Simulation summary

Sr4Li4Cu3AgO8 (Pm) by GW (G₀W₀@r²SCAN) => theoretical band-gap energy 2.79 eV
Ti6Ni7 (R-3m) by HSE06 hybrid DFT => theoretical band-gap energy 0.00 eV
Nb2TeS2 (Cm) by DFT-LDA => theoretical band-gap energy 0.00 eV
BaSb2O4 (C2/m) by r²SCAN+D3(BJ) (remark: doubtful: this method may have relaxed the cell to another structure than the given one) => theoretical band-gap energy 3.35 eV
LiSbO2 (P4/nmm) by mBJ => theoretical band-gap energy 1.66 eV
Al2Ga2Se3S2 (Cm) by HSE06 hybrid DFT => theoretical band-gap energy 0.00 eV
gamma-CsPbI3 (Pnma) by HSE06 hybrid DFT => theoretical band-gap energy 3.25 eV
CsK2OsO4 (I-4m2) by r2SCAN meta-GGA => theoretical band-gap energy 0.00 eV
Ta2Nb2Ru5Co (Cm) by HSE06 hybrid DFT => theoretical band-gap energy 0.00 eV
V11Mo (Immm), (001) surface, 12.6 Å film by HSE06 hybrid DFT => theoretical band-gap energy 0.00 eV
(110) Mo3Cr4 surface (I4/mmm), 4.2 Å film by HSE06 hybrid DFT => theoretical band-gap energy 0.00 eV
(100) PbB2Se4 surface (I422), 14.8 Å film by r²SCAN+rVV10 => theoretical band-gap energy 1.96 eV
CaPb2Te3, (010)-oriented film, about 10 Å thick, with Ba for the outermost Ca by HSE06 hybrid DFT => theoretical band-gap energy 1.50 eV
CaCuP2, (100)-oriented film, about 10 Å thick (on the ordered crystal's own axes), with Sr for the outermost Ca by HSE06 hybrid DFT => theoretical band-gap energy 0.00 eV
(11-20) Hg2Zn3SeTe4 surface (R3m), 6.5 Å film by HISS => theoretical band-gap energy 2.19 eV
(110) KSrRhH6 surface (F-43m), 8.1 Å film by r2SCAN meta-GGA => theoretical band-gap energy 3.23 eV
Pt2Ag, (11-20)-oriented film, about 12 Å thick ({110} on the underlying cubic axes), with Li for the outermost Ag by optPBE-vdW => theoretical band-gap energy 0.00 eV
RbIBr2 (C2/m) by PBEsol+D3(BJ) => theoretical band-gap energy 1.57 eV
MnFe4PtNi2 (Cm) by DFT (PBEsol) => theoretical band-gap energy 0.00 eV
(110) half-Heusler LiZnAs surface (F-43m), 4.2 Å film by HSE06 hybrid DFT => theoretical band-gap energy 2.08 eV; vs experiment: bulk LiZnAs (F-43m): band gap 1.51 eV (300 K, optical absorption edge)
Bi3AsSe3O4 (Amm2) by HSE06 hybrid DFT => theoretical band-gap energy 1.20 eV
(110) Y4ScAu5 surface (P4/mmm), 9.9 Å film by HISS => theoretical band-gap energy 0.00 eV
(100) InGa3 surface (I4/mmm), 10.2 Å film by v2-sregTM => theoretical band-gap energy 0.00 eV
MgHg3SeTe3 (R3m), (11-20) surface, 11.3 Å film by HSE06 hybrid DFT => theoretical band-gap energy 1.31 eV